Computed values

| crystal | symmetry | case | functional | remark | result | experiment |
|---|---|---|---|---|---|---|
| Au3Sn | Fm-3m | - | TPSS | - | formation energy per atom -0.06 eV/atom | - |
| boron nitride (BN) | - | two-dimensional (2D) nanosheet | HSE06@PBE | - | calculated direct band gap 6.113 eV | - |
| indium(III) telluride (In2Te3) | - | two-dimensional (2D) nanosheet, same cell size and shape as Sb2Te3 | DFT-PBE | - | E_vac − E_F 5.44 eV | - |
| In3Au5O4 | Cm | - | rev-vdW-DF2 | - | formation energy per atom -0.23 eV/atom | - |
| PtCu4 | Immm | - | DFT-PBEsol | - | DOS near E_F (about ±0.2 eV) 0.365 states/eV per atom; Hill-averaged shear modulus G_H 60.27 GPa; Young's modulus (Voigt–Reuss–Hill average) 163.4 GPa | - |
| tetradymite-type Sb2SeTe2 | R-3m | +1.6% biaxial strain in the (0001) plane | vdW-DF-C09 | without LO-TO splitting | top zone-centre optical mode 175 1/cm | unstrained Sb2SeTe2 (rhombohedral tetradymite-type, R-3m): highest zone-centre phonon = 168 cm⁻¹ (300 K, polarised micro-Raman) |
| TiSi2O6 | C2 | - | GLLB-SC | - | calculated direct band gap 6.685 eV | - |
| MoSSe | P-6m2 | (0001) biaxial strain, ε = +1% | PBE+D3(BJ) | - | calculated E_g 0.48 eV | MoSSe (P3m1): optical gap = 1.68 eV (film, 1 layer, photoluminescence) |
| Sn2Ge3Se3Te2 | R3m | -1.2% [010] uniaxial strain | DFT-PBE | - | calculated direct band gap 0.439 eV | - |
| hafnium oxide (HfO2) | P4_2/nmc | at p = 6 GPa | PET-OMat-S+D3(BJ) (machine-learned potential) | - | lowest Γ-point phonon frequency excluding acoustic modes (imaginary reported as negative) 111.5 1/cm | - |
| SnZnO2 | Cm | - | SevenNet-0+D3(BJ) (machine-learned potential) | - | lowest Γ-point phonon frequency excluding acoustic modes (imaginary reported as negative) 55.54 1/cm | - |
| gamma-GeTe | Pnma | - | r2SCAN+rVV10 | doubtful | Hill-averaged Poisson ratio 0.085 | GeTe (R3m): Poisson's ratio = 0.27 (resonant ultrasound spectroscopy at room temperature) |
| In4Ga4SSe7 | P3m1 | (0001) biaxial strain, ε = +1.5% | SevenNet-l3i5+D3(BJ) (machine-learned potential) | - | energy relative to the unstrained structure 3.287 meV atom⁻¹; average in-plane stress (tensile positive) 1.283 GPa | - |
| InGaSSe | P3m1 | +3.6% biaxial strain parallel to (0001), zero out-of-plane strain | MACE-MPA-0+D3(BJ) (machine-learned potential) | without LO-TO splitting | top zone-centre optical mode 273 1/cm | - |
| BaPbZr2O6 | Pmm2 | +3% biaxial strain parallel to (100), zero out-of-plane strain | DFT-PBE | doubtful | hole eff. mass (directional harmonic avg.) 1.855 mₑ | - |
| InSc3O6 | R3 | - | DFT (LDA) | doubtful | hole eff. mass (directional harmonic avg.) 2.277 mₑ | - |